Computed values

compound  symmetry  case  functional  remark  result  observed
S2Se4Sn3  P3m1  under uniaxial strain of +1.5% in the [1-100] direction  r²SCAN+D3(BJ)  -  conduction-band effective mass 0.37 m0  -
sodium chloride  -  -  MS2  -  conduction-band effective mass 0.41 m0  -
Hf2Ti3N5  R-3m  +1% biaxial strain in the (0001) plane  DFT (PBE)  -  strain along the (0001) plane normal -0.753 %  -
Os2Th  Fd-3m  -  DFT (PBEsol)  -  V/N 18.6 Å^3/atom  volume = 19.13 Å³/atom (diffraction)
CrBiMoSb3  Pm  +2.4% uniaxial strain along [100]  PW91  -  density of states N(E) averaged over approximately EF ± 0.2 eV 0.445 states/eV per atom; spin polarization around the Fermi energy -24.06 %; maximum spin magnetic moment on a single atom 3.597 μB  -
Co9Ni2Pt  P4/mmm  +3% biaxial strain parallel to (001)  DFT-LDA  -  density of states N(E) averaged over approximately EF ± 0.4 eV 1.223 states/eV per atom; spin polarization around the Fermi energy -57.53 %; maximum spin magnetic moment on a single atom 1.691 μB  -
ordered Zr0.25Ti0.75O2  C222  -  PET-OMat-S (machine-learned potential)  -  V/N 12.4 Å^3/atom  -
scandium aluminate  Cm  -  SCAN  -  conduction-band effective mass 0.88 m0  -
O2Se2VY  P-4m2  at p = 6 GPa  DFT (PBE)  -  relative volume variation -12.20 %  -
N3Sc2Y  P-3m1  -  SevenNet-0 (machine-learned potential)  -  heat of formation -1.85 eV/atom  -
MoSi6VZr  P2  -  rev-vdW-DF2  -  calculated bandgap 0.00 eV  -
Li4N4NbSc  P2/m  -  DFT (PBEsol)  -  V/N 9.4 Å^3/atom  -
AlN  P-6m2  -  PET-MAD-S 1.6 (machine-learned potential)  -  heat of formation -0.89 eV/atom  AlN (hexagonal, P63mc): formation enthalpy = -318 kJ/mol (298 K)
PbAl2TiO6  I-42m  -  RPBE  -  conduction-band effective mass 1.64 m0  -
IrCu3  Cmmm  at 4 GPa  r2SCAN meta-GGA  -  a 2.669 angstrom; lattice constant b 4.379 angstrom; length of lattice vector c 8.492 angstrom; ρ 12.81 g/cm3; mean nearest-neighbour distance 2.463 angstrom  -
CsScSeTe  Pmm2  -  DFT (PBEsol)  doubtful  conduction-band effective mass 1.58 m0  -
1T'-tantalum ditelluride  C2/m  under uniaxial strain of +1% in the [100] direction  PBE+D3(BJ)  -  maximum distance from Ta to its first-shell neighbors 2.893 angstrom; average Poisson strain -0.206 %  -
C6Si5Sn  P3m1  -  MACE-MPA-0 (machine-learned potential)  -  compression modulus 194 GPa  -
CdPbSeTe  P3m1  -  r2SCAN meta-GGA  -  calculated Eg (direct) 1.723 eV  -
Ba2O6SnTi  Pmm2  under uniaxial strain of +1.6% in the [001] direction  TASK  doubtful  conduction-band effective mass 0.71 m0  -
hexagonal gallium phosphide  -  uniaxially strained by +1% along [11-20], zero transverse strain  DFT (PBEsol)  without LO-TO splitting  highest phonon wavenumber at q = 0 (without LO–TO splitting) 363 cm^-1  unstrained GaP (F-43m): highest zone-centre phonon = 364.2 cm⁻¹ (far-infrared ellipsometry)
sinoite (disilicon dinitride oxide)  -  -3.6% biaxial strain in (010), no Poisson relaxation  DFT (PBEsol)  -  wavenumber of the lowest-lying optical phonon at the Brillouin zone centre (negative if imaginary) 203.6 cm^-1  -
TaNb3  Pm-3n  -  MACE-MPA-0 (machine-learned potential)  -  V/N 18.7 Å^3/atom  -
Cd3Mg2Te6Zn  C222  under uniaxial strain of -0.5% in the [100] direction  r2SCAN meta-GGA  -  V/N 33.5 Å^3/atom  -